DFT results

With HSE06, we obtain for HfO$_4$Zn$_2$ in C2/m a calculated band gap of 4.55 eV.
Calculations on K$_2$PbO$_2$ (potassium plumbite) in P$\bar{1}$ with HSE06 yield a calculated band gap of 2.73 eV.
Calculations on GaAlO3 in R-3 with DD-r2SCANH with spin-orbit coupling yield a calculated band gap of 7.65 eV. When GaAlO3 (alloy, R-3c) is measured, the band gap is 6.45 eV (film, XPS energy-loss onset).
Calculations on ordered CuIn$_{0.5}$Al$_{0.5}$S$_2$ in I$\bar{4}$ with HSE06 yield a calculated band gap of 2.07 eV.
Calculations on L21 AlAu$_2$Mn with r²SCAN yield a calculated band gap of 0.00 eV.
With HSE06, we obtain for scheelite-type potassium periodate a calculated band gap of 4.59 eV.
Calculations on cation-ordered rocksalt lithium orthoniobate with DD-RSH-CAM with spin-orbit coupling yield a calculated band gap of 7.07 eV.
Calculations on CuGaS$_4$Sn in I$\bar{4}$ with r2SCANh yield a calculated band gap of 2.03 eV.
With r²SCAN, we obtain for AuK$_2$P in Cmcm a calculated band gap of 1.14 eV.
With HSE06, we obtain for Ga$_2$OY$_4$ in Cmce a calculated band gap of 0.00 eV.
With r²SCAN, we obtain for Sm2Ge2O7 in C2/m (remark: 4f levels left out) a calculated band gap of 4.61 eV.
Calculations on Cu2ZnSiS4 in Pmn21 with DD-RSH-CAM with spin-orbit coupling yield a calculated band gap of 3.30 eV. Experimentally, it has an optical gap of 3.25 eV (orthorhombic wurtz-stannite, optical band edge).
Calculations on As$_4$Ga$_2$SiZn in I$\bar{4}$ with TASK yield a calculated band gap of 1.51 eV.
Calculations on CuGaHg$_2$Se$_4$ in I$\bar{4}$2m with HSE06 yield a calculated band gap of 0.48 eV.
With HSE06, we obtain for scheelite-type hafnium germanate a calculated band gap of 6.25 eV.
Calculations on Bi2O2(SO3) in Aem2 with HSE06 yield a calculated band gap of 3.95 eV.
With HSE06, we obtain for BeSiSb2 in I-42d a calculated band gap of 0.92 eV.
Calculations on NaP$_3$Zn$_4$ in R$\bar{3}$m with HSE06 yield a calculated band gap of 1.17 eV.
Calculations on PbCuAsS3 in Pmn21 with r²SCAN yield a calculated band gap of 1.05 eV. When PbCuAsS3 (Pmn21) is measured, the band gap is 1.33 eV (295 K).
Calculations on F$_5$MgSb in P2$_1$/c with an optimally tuned hybrid with spin-orbit coupling yield a calculated band gap of 7.85 eV.
With HSE06, we obtain for LiMoS$_2$ in P$\bar{1}$ a calculated band gap of 1.62 eV.
Calculations on NaSe$_2$Tb in R$\bar{3}$m with DD-r2SCANH (remark: 4f levels left out) yield a calculated band gap of 3.19 eV.
Calculations on Ba6ZrS8 in Fm-3m with HSE06 yield a calculated band gap of 3.18 eV.
Calculations on AgAl$_3$As$_2$Te$_2$ in P$\bar{4}$m2 with HSEsol yield a calculated band gap of 1.46 eV.
With r2SCAN+rVV10, we obtain for AuRbTe in P6$_3$/mmc a calculated band gap of 0.00 eV.
Calculations on BaHfO$_8$P$_2$ in C2/m with r²SCAN yield a calculated band gap of 5.62 eV.
Calculations on Sn$_5$Te$_6$ in C2/m with r²SCAN yield a calculated band gap of 0.00 eV.
Calculations on AlNbO4 in P2/c with HSE06 yield a calculated band gap of 4.86 eV.
With r2SCAN+rVV10, we obtain for YBCO (Ba2YCu3O7) a calculated band gap of 0.00 eV.
With r2SCAN+U, we obtain for MgO$_{10}$V$_4$ in P$\bar{1}$ a calculated band gap of 1.33 eV.
With an optimally tuned hybrid with spin-orbit coupling, we obtain for La3AlTe6 in Cmc21 a calculated band gap of 1.93 eV.
Calculations on CaLiMgN$_3$Si in C2/m with HSE06 yield a calculated band gap of 4.19 eV. Experimentally, CaLiMgN3Si (C2/m) has a band gap of 4.6 eV (powder, doped, UV/vis reflectance edge).